Simulation summary

Formula; Space group; Case; experimental value; Method; Remark; Result
MgCN2; #166; Mn replacing Mg (MnMg), 1 out of 8; -; GAM; -; "total magnetic moment per cell 5.002 Bohr magnetons; largest atomic spin magnetic moment 4.521 Bohr magnetons"
stannite Cu2HgSiTe4; #121; Pt replacing Si (PtSi), 1 out of 5; -; TM; doubtful: it includes the strain energy of another functional's geometry; substitutional energy 0.70 eV
r-BN; R3m; Si substituting for N, 1 in 32; undoped BN (3-layer polytype, R3m): optical gap = 5.95 eV (8 K, micro-photoluminescence); rVV10; -; "computed largest gap near E_F 1.805 eV; computed HOMO-LUMO gap 0.739 eV"
TiMoNi2Al4; Pmm2; Nb substituting for Mo, 1 in 4; -; HISS; -; DOS near E_F (about ±0.4 eV) 0.370 states/eV per atom